Compound & Space group & System & Functional & Remark & Result & experiment \\
\hline
CuNi & C2/m, No. 12 & +1.2% uniaxial strain along [010] & DFT (LDA) & - & V/N 10.5 Å³ per atom & - \\
NaSH & P21/m & - & TPSS & doubtful: it includes the strain energy of another functional's geometry & ΔE relative to Pbcm -9.48 meV per atom & - \\
AgK5S3 & P-62m, No. 189 & +1.5% biaxial strain in the (0001) plane & DFT (r2SCAN) & - & theoretical direct band gap 1.565 eV & - \\
hafnium(IV) oxide & P4_2/nmc, No. 137 & - & HSE06@PBE & - & theoretical bandgap energy 6.40 eV & HfO2 (phase not stated): band gap 5.68 eV (approximate value) \\
In3Sn & Cmmm, No. 65 & +0.75% biaxial strain in the (010) plane & DFT (PBE) & - & V/N 27.9 Å³ per atom & - \\
w-boron nitride & - & - & DFT (PBE) & without LO-TO splitting & ω_max(Γ) 1114 cm⁻¹ & BN (hexagonal, P63/mmc): highest zone-centre phonon 1370 cm⁻¹ (Lorentz oscillator parameters from literature infrared data) \\
In2SeS & R3m & -1.5% uniaxial strain along [0001] & PBE+D3(BJ) & - & average transverse strain 0.260 % & - \\
C2TiV & R-3m, No. 166 & +2% biaxial strain in the (11-20) plane & GFN1-xTB (tight binding) & - & strain-induced change in total energy 9.601 meV per atom; average in-plane normal stress (+ tensile, − compressive) 8.132 GPa & - \\
MgGd3AlS7 & P63 & - & PBE+U & - & lattice constant a 9.820 Å; unit-cell parameter c 6.197 Å & - \\
OSYb2 & P4/mmm, No. 123 & +2% biaxial strain in the (001) plane & DFT (PBE) & doubtful & lattice constant a 3.779 Å; average nearest-neighbour interatomic distance 2.624 Å; shortest O nearest-neighbour distance 2.624 Å; longest O–X distance (X = first-shell neighbor) 2.672 Å & - \\
yttrium sesquioxide & P6/mmm, No. 191 & started as P-62m & HSE06@PBE & - & theoretical direct band gap 3.963 eV & Y2O3 (Ia-3): band gap 5.6 eV (approximate) \\
Ca2LaNbO6 & Fm-3m, No. 225 & - & DFT (PBEsol) & - & conduction-band effective mass 0.57 m0 & - \\
LiSe6Zr3 & P-3m1, No. 164 & - & DFT (PBE) & - & DOS within ~0.2 eV of EF 0.283 states/eV per atom & - \\
scandium sesquioxide & R-3c, No. 167 & -1% uniaxial strain along [1-100] & DFT (r2SCAN) & - & V/N 11.6 Å³ per atom & unstrained Sc2O3 (Ia-3): volume 11.96 Å³/atom (diffraction) \\
BiLa2O6Ti & R3, No. 146 & - & DFT (PBE) & - & largest on-site spin moment 0.347 μ_B & - \\
HgO3Pb & R32, No. 155 & +2% biaxial strain in the (0001) plane & DFT (PBE) & - & strain-induced change in total energy 7.095 meV per atom; average in-plane normal stress (+ tensile, − compressive) 3.863 GPa & - \\
NiCu2Al & R-3m & +1.5% uniaxial strain along [0001] & DFT (PBEsol) & - & lattice constant a 2.598 Å; unit-cell parameter c 24.71 Å; density 7.339 g cm⁻³; average nearest-neighbour interatomic distance 2.526 Å; shortest Cu nearest-neighbour distance 2.504 Å; longest Cu–X distance (X = first-shell neighbor) 2.598 Å & - \\
wurtzite aluminium antimonide & - & -2.25% uniaxial strain along [0001], other dimensions held & DFT (r2SCAN) & - & lowest zone-center optical phonon frequency (negative if imaginary) 46.38 cm⁻¹ & - \\
zinc-blende ZnS & F-43m & - & CHGNet 0.3.0 (machine-learned potential) & without LO-TO splitting & ω_max(Γ) 228 cm⁻¹ & highest zone-centre phonon 277 cm⁻¹ (Raman scattering at room temperature) \\
manganese selenogallate & I-42m, No. 121 & - & DFT (PBEsol) & not the ground state & magnetization M 0.71 Bohr magnetons per atom & - \\
GaN3Sc2 & P-3m1, No. 164 & on the lattice of Sc2InN3 & SCAN & - & theoretical bandgap energy 1.31 eV & - \\
PtGaAl & R-3m & - & PET-OMat-S (machine-learned potential) & - & elastic tensor component C44 20.62 GPa & - \\
orthorhombic perovskite barium metatitanate & - & - & DFT (PBEsol) & - & longest Ti–X distance (X = first-shell neighbor) 2.166 Å & - \\
ordered Cd0.25Hg0.25Zn0.5S & P3m1, No. 156 & - & DFT (r2SCAN) & - & theoretical direct band gap 1.204 eV & - \\
B2In2W & Imm2, No. 44 & +2.25% shear strain between [100] and [010] & DFT (PBEsol) & - & DOS within ~0.2 eV of EF 0.327 states/eV per atom; strain-induced change in total energy 1.348 meV per atom; tangential stress 1.226 GPa & - \\
In3N8V3 & P-6, No. 174 & -0.8% biaxial strain in the (0001) plane & DFT (PBE) & - & strain component in the direction normal to (0001) 0.491 % & - \\
ordered GeSe0.2Te0.8 & I4/mmm, No. 139 & - & DFT (PBEsol) & - & V/N 24.9 Å³ per atom & - \\
Cu5F8Fe & R-3m, No. 166 & - & PBE+U & - & largest on-site spin moment 4.350 μ_B & - \\
Ag6Al3Au5 & P3m1, No. 156 & - & SevenNet-0 (machine-learned potential) & - & bulk modulus 98 GPa & - \\
layered hexagonal scandium(III) nitride & - & - & DFT (PBEsol) & - & V/N 13.1 Å³ per atom & ScN (Fm-3m): volume 10.94 Å³/atom (diffraction) \\
ordered SrTi0.5Hf0.5O3 & P4/mmm, No. 123 & - & DFT (PBEsol) & - & E_f -3.34 eV per atom & - \\
C3Ge3PbSi5 & P3m1, No. 156 & - & PET-OMat-S (machine-learned potential) & - & V/N 16.1 Å³ per atom & - \\